Compound  Symmetry  Case  Theory  Remark  Result  experimental value
tetragonal YGa2AlN4  P-42m  -  HSE06@PBE  -  calculated band gap 2.68 eV  -
tetragonal ZnAu2Sb2  I4/mmm  -  r2SCAN+SOC  -  near-Fermi-level density of states (DOS, window half-width ≈ 0.2 eV) 0.502 states/eV per atom  -
Hg3S2Se  P-3m1  on the lattice of Pb3S2Se  WC  -  near-Fermi-level density of states (DOS, window half-width ≈ 0.2 eV) 0.556 states/eV per atom  -
hexagonal Pt4GeSi  P-6m2  -  GGA-PBEsol  -  near-Fermi-level density of states (DOS, window half-width ≈ 0.2 eV) 0.453 states/eV per atom  -
hexagonal LuIn2GaO6  P-6m2  lattice parameters set to ScIn2GaO6 values  HSE  -  calculated band gap 3.35 eV  -
rhombohedral HfWC2  R-3m  under biaxial strain of -1.2% in the (11-20) plane  r²SCAN  -  a-axis lattice constant 3.143 Å; c-axis lattice parameter 15.37 Å; mass density 14.50 g/cm^3; nearest-neighbor distance averaged over all atoms 2.196 Å; smallest first-neighbour distance of tungsten 2.178 Å; maximum distance from W to its first-shell neighbors 2.202 Å  -
orthorhombic PbVCSn  Pmm2  -  PET-MAD-S 1.6 (machine-learned potential)  -  E_form 0.58 eV atom⁻¹  -
orthorhombic Te  Pmma  -  GGA-PBE  -  near-Fermi-level density of states (DOS, window half-width ≈ 0.2 eV) 0.565 states/eV per atom; relative energy E_rel (reference: C2/m structure) 1.32 meV atom⁻¹  -
α-quartz SiO2  P3221  -  GGA-PBE  doubtful: it includes the strain energy of another functional's geometry  E_form -2.73 eV atom⁻¹  formation enthalpy -910.7 kJ/mol, or -3.146 eV/atom (alpha quartz, single crystal, 298.15 K)
RbLi2BaSe4  I4mm  -  LDA  -  volume 24.2 A^3/atom  -
SiGe7  P3m1  -1.5% uniaxial strain along [0001]  GGA-PBEsol  -  lowest optical phonon frequency at Γ (imaginary shown as negative) 47.09 cm⁻¹  -
SrCaSn2O6  P4/mmm  -  HSE  -  calculated band gap 2.87 eV  -
rhombohedral VMn3O8  R-3m  +2.25% [11-20] uniaxial strain  LDA  -  near-Fermi-level density of states (DOS, window half-width ≈ 0.4 eV) 0.353 states/eV per atom; largest local spin magnetic moment μ_spin 2.740 μ_B  -
tetragonal Na4AsBr  I4/mmm  under biaxial strain of -1% in the (001) plane  vdW-DF-C09  -  lowest optical phonon frequency at Γ (imaginary shown as negative) 47.00 cm⁻¹  -
rhombohedral PbBi2HfO6  R32  P = 6 GPa  r²SCAN  -  calculated band gap 1.06 eV  -
tetragonal Pb2FeNbO6  P4/mmm  -  GGA-PBEsol  -  mass density 8.773 g/cm^3; nearest-neighbor distance averaged over all atoms 2.108 Å; a-axis lattice constant 3.950 Å; Pb-site bond length averaged over the 12 nearest neighbours 2.813 Å  PbNb0.5Fe0.5O3 (alloy, rhombohedral perovskite, R3m): density 8.47 g/cm³ (ceramic, 298 K, X-ray density, X-ray diffraction)
hexagonal TaC  P63/mmc  P = 3 GPa  PW91  -  near-Fermi-level density of states (DOS, window half-width ≈ 0.2 eV) 0.408 states/eV per atom  -
trigonal WMoS2Se2  P3m1  -  rev-vdW-DF2  -  volume 19.2 A^3/atom  -
rhombohedral Ge2Bi2Te5  R3m  under biaxial strain of -1% in the (0001) plane  rev-vdW-DF2  -  volume 31.5 A^3/atom  -
hexagonal Fe2AsI  P-6m2  -  GGA-PBEsol  -  mass density 7.393 g/cm^3; nearest-neighbor distance averaged over all atoms 2.423 Å; a-axis lattice constant 3.728 Å  -
Mg3FePt2  Fd-3m  -  GGA-PBE  -  calculated gap between occupied and unoccupied bands at the sampled k-points (may overestimate the band gap, reported as 0 below 0.1 eV) 0.00 eV  -
γ-CuTi-type TiAg  -  -  vdW-DF2  doubtful  near-Fermi-level density of states (DOS, window half-width ≈ 0.2 eV) 0.547 states/eV per atom; Fermi velocity averaged over the Fermi surface 3.332 10⁵ m/s  -
orthorhombic MnFe2Pd4Pt5  Pmm2  -  GGA-PBEsol  -  a-axis lattice constant 3.842 Å; cell length b 3.851 Å; c-axis lattice parameter 11.56 Å; mass density 15.22 g/cm^3; nearest-neighbor distance averaged over all atoms 2.703 Å; smallest first-neighbour distance of palladium 2.702 Å  -
KYS2  R-3m  at 3 GPa  HSEsol  -  calculated band gap 3.13 eV  KYS2 (R-3m): band gap 4.01 eV (doped, band edge in photoluminescence excitation)
hexagonal H4PF  P63mc  -  GGA-PBEsol  -  calculated band gap 5.29 eV  -
rhombohedral InBSb2  R3m  -  MACE-MPA-0 (machine-learned potential)  -  E_form 0.37 eV atom⁻¹  -
trigonal Hf3ZrNb2N6  P-3m1  -  MACE-MPA-0 (machine-learned potential)  -  bulk modulus K 276 GPa  -
zinc-blende CdS  -  -  GGA-PBE  -  GH 17.46 GPa; E_Hill 47.27 GPa; elastic stiffness coefficient c11 66.97 GPa; elastic stiffness coefficient c12 47.39 GPa; elastic stiffness coefficient c44 25.70 GPa  CdS (P63mc): Young's modulus 45 GPa; CdS (hexagonal, P63mc): shear modulus 15 GPa (293 K, polycrystal average from single-crystal data)
Ge3Si3N8  P-6  +3% biaxial strain in the (0001) plane  PBE+D3  doubtful  reciprocal of the direction-averaged inverse hole effective mass 2.186 m0  -
Sc2InAlN4  P2/m  -  GGA-PBEsol  -  volume 10.9 A^3/atom  -
tetragonal Sb2O3  P42/mcm  -  MACE-MPA-0 (machine-learned potential)  -  E_form -1.22 eV atom⁻¹  Sb2O3 (phase not stated): formation enthalpy -705.48 kJ/mol (298 K)
HfSi3C4  P3m1  -  revPBE  doubtful  me* 0.81 m0  -